According to r2SCAN+D3(BJ), trigonal HfSSe₇Sn₃ (space group P3m1) (remark: without LO-TO splitting) has a highest Γ-point phonon frequency of 319 cm⁻¹.
At the r2SCAN level, triclinic GaOPS₃ (space group P1) (+1.2% axial strain in the [001] direction) (remark: without LO-TO splitting) shows a highest Γ-point phonon frequency of 980 cm⁻¹.
According to vdW-DF-cx, NOBrF4 (space group I4cm) (at 3 GPa) (remark: without LO-TO splitting) has a highest Γ-point phonon frequency of 2052 cm⁻¹.
According to SevenNet-l3i5 (machine-learned potential), tetragonal Al₂LaPtZn (space group I4mm) (remark: without LO-TO splitting) has a highest Γ-point phonon frequency of 280 cm⁻¹.
At the r2SCAN level, orthorhombic AlIn₃P₃Sb (space group Pmm2) (at the lattice parameters of In₃AlAsP₃) (remark: without LO-TO splitting) shows a highest Γ-point phonon frequency of 429 cm⁻¹.
According to r2SCAN, rhombohedral sodium bismuth sulfide (space group R-3m) (at the lattice parameters of CuBiS₂) (remark: without LO-TO splitting) has a highest Γ-point phonon frequency of 535 cm⁻¹.
According to r2SCAN+D3(BJ), orthorhombic silicon diselenide (space group Ibam) (under 6 GPa) (remark: without LO-TO splitting) has a highest Γ-point phonon frequency of 522 cm⁻¹. Measurements on SiSe2 (bulk chain structure of edge-sharing tetrahedra, Ibam) at ambient pressure find a highest zone-centre phonon of 515 cm⁻¹ (Raman).
At the PBEsol level, rhombohedral Cu₃Pd (space group R-3m) (remark: without LO-TO splitting) shows a highest Γ-point phonon frequency of 267 cm⁻¹.
According to PET-OMAD-S+D3(BJ) (machine-learned potential), trigonal BeTe₂Zn (space group P3m1) (remark: without LO-TO splitting) has a highest Γ-point phonon frequency of 475 cm⁻¹.
According to PET-MAD-S 1.6+D3(BJ) (machine-learned potential), hexagonal AsBeK (space group P-6m2) (at the lattice parameters of KBeP) (remark: without LO-TO splitting) has a highest Γ-point phonon frequency of 632 cm⁻¹.
At the PBE0 level, tetragonal Al₂SiTe (space group I-42d) (under +1.5% shear between [001] and [100]) (remark: without LO-TO splitting) shows a highest Γ-point phonon frequency of 477 cm⁻¹.
At the MACE-MPA-0 (machine-learned potential) level, BaMg2Cu2 (space group I4/mmm) (on the lattice of CaMg2Cu2) (remark: without LO-TO splitting) shows a highest Γ-point phonon frequency of 275 cm⁻¹.
At the LDA level, AlB2-type zirconium diboride (under +6.75% shear between [11-20] and [1-100]) (remark: without LO-TO splitting) shows a highest Γ-point phonon frequency of 880 cm⁻¹.
According to r2SCAN, tetragonal AlGaP₂ (space group P-4m2) ((110)-plane biaxial strain: -0.8%) (remark: without LO-TO splitting) has a highest Γ-point phonon frequency of 464 cm⁻¹.
At the SevenNet-l3i5+D3(BJ) (machine-learned potential) level, monoclinic Ba₂C₄CaCdO₁₂ (space group Pm) (remark: without LO-TO splitting) shows a highest Γ-point phonon frequency of 1503 cm⁻¹.
According to PBEsol, triclinic cobalt orthovanadate (space group P-1) (remark: without LO-TO splitting) has a highest Γ-point phonon frequency of 836 cm⁻¹.
According to PET-OMat-S (machine-learned potential), hexagonal AsNTi₃ (space group P6₃/mmc) (remark: without LO-TO splitting) has a highest Γ-point phonon frequency of 774 cm⁻¹.
At the PBEsol level, cubic AsGeV₆ (space group Pm-3) (remark: without LO-TO splitting) shows a highest Γ-point phonon frequency of 291 cm⁻¹.
According to r2SCAN, trigonal RaSe₃Sr₂ (space group P-3m1) (remark: without LO-TO splitting) has a highest Γ-point phonon frequency of 178 cm⁻¹.
According to PBEsol, rhombohedral Al₃Ga₄NP₆ (space group R3m) (remark: without LO-TO splitting) has a highest Γ-point phonon frequency of 590 cm⁻¹.
According to MACE-MPA-0 (machine-learned potential), orthorhombic MgPb₃S₄ (space group Amm2) (remark: without LO-TO splitting) has a highest Γ-point phonon frequency of 297 cm⁻¹.
At the PET-OMat-S (machine-learned potential) level, Pb4Ge3Sn (space group R3m) (remark: without LO-TO splitting) shows a highest Γ-point phonon frequency of 220 cm⁻¹.
At the GFN1-xTB (tight binding) level, trigonal Pt₂Se₆Ti (space group P-3m1) (under 8 GPa) (remark: without LO-TO splitting) shows a highest Γ-point phonon frequency of 282 cm⁻¹.
At the PBEsol level, monoclinic Cd₃HgSTe₃ (space group Pm) (under 1.5 GPa) (remark: without LO-TO splitting) shows a highest Γ-point phonon frequency of 259 cm⁻¹.
According to PBEsol, orthorhombic GeMoPdSi (space group Pmn2₁) (remark: without LO-TO splitting) has a highest Γ-point phonon frequency of 390 cm⁻¹.
At the PBEsol level, orthorhombic Al₂F₇K (space group Cmmm) (remark: without LO-TO splitting) shows a highest Γ-point phonon frequency of 611 cm⁻¹.
At the PBEsol level, cubic magnesium telluride (space group F-43m) ((001) in-plane biaxial strain of +1.6%, no out-of-plane cell relaxation) (remark: without LO-TO splitting) shows a highest Γ-point phonon frequency of 228 cm⁻¹. Experiment gives unstrained MgTe (phase not stated) a zone-centre TO phonon of 235 cm⁻¹ (300 K, Raman spectroscopy).
According to PET-OMAD-S (machine-learned potential), cubic gallium antimonate (space group F-43m) (remark: without LO-TO splitting) has a highest Γ-point phonon frequency of 990 cm⁻¹.
At the r2SCAN level, rhombohedral As₂B₅P₂Sb (space group R3m) (remark: without LO-TO splitting) shows a highest Γ-point phonon frequency of 770 cm⁻¹.
According to PBEsol, orthorhombic Hf₂O₈SnTi (space group Cmm2) (remark: without LO-TO splitting) has a highest Γ-point phonon frequency of 778 cm⁻¹.
According to MACE-MPA-0 (machine-learned potential), KO3 (space group P21) (remark: doubtful: it relaxed to a cell whose proportions differ from the given one's by over 8%; without LO-TO splitting) has a highest Γ-point phonon frequency of 977 cm⁻¹.
According to PBEsol, orthorhombic lead tetrafluoride (space group Fdd2) (at the lattice parameters of ZrF₄) (remark: without LO-TO splitting) has a highest Γ-point phonon frequency of 547 cm⁻¹.